Computed values

crystal, space group, system, theory, remark, result, expt.
ZnMgO₂, "Pmc2₁, #26", -, PET-MAD-S 1.6 (machine-learned potential), -, frequency of the lowest Γ-point optical mode (negative values denote imaginary frequencies) 98.99 cm^-1, -
MgN₂O₆, "Pa3̄, #205", -, DFT (PBEsol), -, density 2.279 g/cc; nearest-neighbor distance averaged over all atoms 1.346 Å; a-axis length 7.561 Å; average nearest-neighbor distance at the 6-coordinate Mg site 2.096 Å, "density = 2.3 g/cm³ (cubic, approximate), a = 7.477 Å (cubic)"
Si₄GeC₃, "P4̄3m, #215", +1% uniaxial strain along [111], optB86b-vdW, doubtful, N(E) within ~0.2 eV of E_F 0.110 states/eV per atom, -
SnSiO₄, "P2₁, #4", +2% biaxial strain in the (001) plane, DFT (PBEsol), -, elastic strain energy 0.513 meV/atom; mean in-plane stress (negative in compression) 0.491 GPa, -
wurtzite aluminium arsenide, -, "+3.6% biaxial strain in the (10-10) plane, other dimensions held", DFT (PBEsol), without LO-TO splitting, highest-frequency Γ mode without LO–TO splitting 332 cm^-1, "unstrained AlAs (zinc blende, F-43m): highest zone-centre phonon = 363 cm⁻¹ (Raman)"
WHfO₅, "Pmn2₁, #31", -, DFT (PBEsol), -, calculated VBM–CBM gap 0.90 eV, -
NbNi₃Li₂O₈, "P6₃mc, #186", -, DFT (PBE), "doubtful: the average over energy may be far from the value at the Fermi level itself, and can even change the other way", N(E) within ~0.4 eV of E_F 0.383 states/eV per atom; spin polarisation near the Fermi level 87.26 %, -
ZnCdTe₂, "R3m, #160", -2.25% biaxial strain in the (0001) plane, DFT-LDA, -, frequency of the lowest Γ-point optical mode (negative values denote imaginary frequencies) 32.97 cm^-1, -
MnFeCo3Ni3, P-4m2, -3% biaxial strain in the (001) plane, r2SCAN+rVV10, -, net magnetic moment μ 1.73 μ_B/atom, -
HgMgS2, P63mc, -, DFT (PBEsol), -, ΔH_f -0.78 eV per atom, -
Mg₂PCl, "R3m, #160", -1.2% biaxial strain in the (0001) plane, MACE-MPA-0 (machine-learned potential), -, average volume per atom 25.0 A^3/atom, -
GaInO₃, "R3̄, #148", +1.6% biaxial strain in the (0001) plane, PW91, -, calculated VBM–CBM gap 1.28 eV, "unstrained GaInO3 (β-Ga2O3 type, C2/m): band gap = 3.3 eV (approximate)"
In₃NPAs, "P3m1, #156", +1.5% uniaxial strain along [0001], DFT (PBE), -, N(E) within ~0.2 eV of E_F 0.133 states/eV per atom; elastic strain energy 1.592 meV/atom; uniaxial stress (tension positive) 1.583 GPa, -
MnAgNa₂F₆, "Fm3̄m, #225", -, DFT (PBEsol), -, net magnetic moment μ 0.40 μ_B/atom, -
CuRhCs₄C₄, "P3̄m1, #164", +3% biaxial strain in the (11-20) plane, vdW-DF, -, average volume per atom 31.5 A^3/atom, -
α-gallium(III) phosphate, -, -, DFT (PBE), -, a-axis length 5.010 Å; c 11.26 Å; density 3.353 g/cc; nearest-neighbor distance averaged over all atoms 1.596 Å; shortest bond length from P to its first coordination sphere 1.547 Å; longest P–X distance (X = first-shell neighbor) 1.547 Å, "a = 4.874, c = 11.033 Å (α-quartz structure, 173 K, diffraction), density = 3570 kg/m³, or 3.57 g/cm³"
Ca3PCl3, Pm-3m, -, DFT (PBEsol), -, a-axis length 5.626 Å; density 2.402 g/cc; nearest-neighbor distance averaged over all atoms 2.813 Å; shortest bond length from Cl to its first coordination sphere 2.813 Å; longest Cl–X distance (X = first-shell neighbor) 2.813 Å, a = 5.683 Å (diffraction)
hafnium titanate, "P4/mmm, #123", -, DFT (PBEsol), -, calculated minimum direct energy gap 1.390 eV, -
palladium disulfide, "Pbca, #61", "-3% uniaxial strain along [001], other dimensions held", PBE+D3(BJ), -, longest S–X distance (X = first-shell neighbor) 2.347 Å, -
Zn₂MgS₃, "P3m1, #156", -, DFT (PBEsol), -, frequency of the lowest Γ-point optical mode (negative values denote imaginary frequencies) 55.48 cm^-1; mean electronic dielectric constant ε_∞ 5.373; long-wavelength refractive index n_∞ averaged over polarisation directions 2.318; birefringence (n_e − n_o) -0.036, -
Cu2O, Pn-3m, -, DFT (PBE), -, harmonic average of the effective mass of holes over crystal directions 0.343 m_0, "hole mass = 0.7 m_e (cuprite, single crystal, 1.2 K, magneto-absorption up to 32 T with exciton level fit)"
PtCoNiAl, P4mm, on the lattice of TiCoNiAl, DFT (r2SCAN), -, net magnetic moment μ 0.49 μ_B/atom, -
Ru₂Ta₄N₃, "C2/m, #12", +0.75% biaxial strain in the (001) plane, LAK, -, N(E) within ~0.2 eV of E_F 0.524 states/eV per atom, -
Be3CdO4, I-42m, -, MACE-MPA-0 (machine-learned potential), -, C44 107.1 GPa; Poisson's ratio from the Hill-averaged bulk and shear moduli 0.296; polycrystalline longitudinal sound velocity 7.564 km/s; polycrystalline transverse sound velocity 4.073 km/s; Debye temperature from elastic constants 649.9 K, -
VBiSe₄, "P6̄m2, #187", -, optB88-vdW, doubtful: it includes the strain energy of another functional's geometry, ΔH_f -0.24 eV per atom, -
Ni₄As₃Bi, "Pmm2, #25", -1.5% uniaxial strain along [100], revPBE, -, N(E) within ~0.2 eV of E_F 0.615 states/eV per atom, -
ZnK₂F₂Cl₂, "I4/mmm, #139", -, PET-MAD-S 1.6 (machine-learned potential), -, bulk modulus 28 GPa, -
SnNi₂Pd, "Fm3̄m, #225", -, RPBE, -, N(E) within ~0.2 eV of E_F 0.650 states/eV per atom; average band velocity magnitude at E_F 5.249 10⁵ m/s, -
cubic perovskite strontium cobaltate, "Pm3̄m, #221", +0.5% biaxial strain in the (001) plane, RPBE, -, net magnetic moment μ 0.48 μ_B/atom, "unstrained SrCoO3 (cubic perovskite, Pm-3m): saturation moment per atom = 0.5 μB"
AgLi3H8N4, I-4, "+3% biaxial strain in the (001) plane, other dimensions held", revTPSS, -, harmonic average of the effective mass of holes over crystal directions 2.721 m_0, -
Ca2ScPO6, I4/m, -, DFT (PBEsol), -, density 4.032 g/cc; nearest-neighbor distance averaged over all atoms 1.893 Å; a-axis length 5.250 Å; c 7.534 Å; average nearest-neighbor distance at the 6-coordinate P site 1.716 Å, -
GaAlO3, P21, "+1.5% uniaxial strain along [100], other dimensions held", DFT (PBE), -, effective mass of electrons 0.41 m_0, -